First-principles data

TaBi2SbO8 (Cmmm) / DFT (r2SCAN) / density: 8.244 g/cm³ / mean distance to the nearest neighbour: 2.033 Å
NaMnVF6 (P42nm) / DFT (r2SCAN) / net magnetic moment: 0.8 μB/atom
Ga2AlP3 (P3m1), +2.4% uniaxial strain along [1-100] / DFT (PBEsol) / energy relative to the unstrained cell: 4.760 meV/atom / uniaxial stress, positive in tension: 3.150 GPa
AlGa2P2Sb (Imm2), -2.25% biaxial strain in the (001) plane / DFT (PBEsol) / longest distance from Ga to its first shell of neighbours: 2.563 Å / strain normal to the (001) plane: 2.079 %
Zn2SeS (P3m1) / hybrid DFT (HSE06) / computed smallest direct gap: 2.614 eV
NbTaSi2 (Pmmm) / PET-OMat-S (machine-learned potential) / bulk modulus: 165 GPa
CeOS (F-43m) / WC / hole mass (harmonic mean over directions): 1.249 m_e
Ge2CO2 (I-4m2) / GW (G0W0 from PBE) / computed smallest direct gap: 2.831 eV
Cu3AgCo (Imm2), -1.5% uniaxial strain along [010] / DFT (PBE) / net magnetic moment: 0.3 μB/atom
MoNbAs4 (Cm), -1.2% uniaxial strain along [010] / RPBE+SOC / computed band gap: 0.0 eV
GaAlInSc2N5 (Cm), +1.5% biaxial strain in the (001) plane / DFT (PBE) / longest distance from Ga to its first shell of neighbours: 2.158 Å / strain normal to the (001) plane: -1.258 %
VGaO4 (Cmmm) / DFT (PBE) / hole mass (harmonic mean over directions): 1.903 m_e
defect chalcopyrite Al2CdTe4 / DFT (PBE) / lowest optical phonon at the zone centre (negative if imaginary): 50.92 cm⁻¹ / mean electronic relative permittivity: 7.987 / long-wavelength refractive index (mean over directions): 2.826
NiMg2 (C2/m), at 20 GPa / DFT (PBE) / computed band gap: 0.0 eV
InCd (P-6m2) / DFT (r2SCAN) (remark: without LO-TO splitting) / highest zone-center phonon frequency: 104 cm-1
ReMo2WS8 (P3m1), -1% biaxial strain in the (0001) plane / PBE+D3(BJ) / strain normal to the (0001) plane: 0.559 %
Sr3Ba3K2 (R3m) / SevenNet-0 (machine-learned potential) / lowest optical phonon at the zone centre (negative if imaginary): 34.34 cm⁻¹
GaInK2Se4 (I-42m) / DFT (LDA) / hole mass (harmonic mean over directions): 0.729 m_e
Ru3VZr2Si3 (Amm2), +5.4% shear strain between [100] and [010] / DFT (LDA) / net magnetic moment: 0.0 μB/atom
kappa-Al2O3, -2% biaxial strain in the (001) plane / DFT (r2SCAN) / hole mass (harmonic mean over directions): 2.439 m_e / energy relative to the unstrained cell: 10.81 meV/atom / mean in-plane stress, positive in tension: -9.843 GPa
MoPt2Si3 (Pmc21), +1% biaxial strain in the (001) plane / PET-OMAD-S (machine-learned potential) / volume: 15 Å³/atom; vs observed: unstrained MoPt2Si3 (Pmc21): volume 14.57 Å³/atom (293 K, diffraction)
InSc2N3 (P-3m1), +2% biaxial strain in the (10-10) plane, other dimensions held / DFT (PBEsol) / lowest optical phonon at the zone centre (negative if imaginary): 68.86 cm⁻¹ / mean electronic relative permittivity: 9.875 / long-wavelength refractive index (mean over directions): 3.143
Ag6STeI2 (C2), -1.5% uniaxial strain along [001] / PET-OMAD-S (machine-learned potential) / energy relative to the unstrained cell: 0.302 meV/atom / uniaxial stress, positive in tension: -0.269 GPa
MoW3Te8, sheet / HSEsol / computed smallest direct gap: 1.644 eV
ZnCl2, sheet, +1% biaxial strain in its plane / r2SCAN+D3(BJ) / energy relative to the unstrained cell: 0.582 meV/atom / mean in-plane stress, positive in tension: 0.643 N/m
Ti2CN (P-3m1) / LAK (remark: doubtful: it includes the strain energy of another functional's geometry) / formation energy: -1.4 eV/atom
In (Fm-3m) / DFT (LDA) / density of states within about 0.2 eV of the Fermi level: 0.457 states/eV per atom / elastic constant C11: 44.61 GPa / elastic constant C12: 48.89 GPa / elastic constant C44: 8.40 GPa
BGaAlSb3 (P3m1) / PET-MAD-S 1.6 (machine-learned potential) / elastic constant C44: 33.35 GPa
NbLiO2 (P6_3/mmc), +3% biaxial strain in the (0001) plane / DFT (LDA) / lowest optical phonon at the zone centre (negative if imaginary): 70.91 cm⁻¹
In3AlB2N6 (P31m) / PBE0 / computed band gap: 2.8 eV
WN (P6_3mc), -1.2% biaxial strain in the (0001) plane / DFT (PBEsol) / volume: 11 Å³/atom; vs observed: unstrained WN (P-6m2): volume 10.23 Å³/atom (diffraction)
Bi2SeTe2, 2D sheet / DFT (PBEsol) / lattice constant a: 4.261 Å / mean distance to the nearest neighbour: 3.037 Å / height between the outermost atoms: 7.204 Å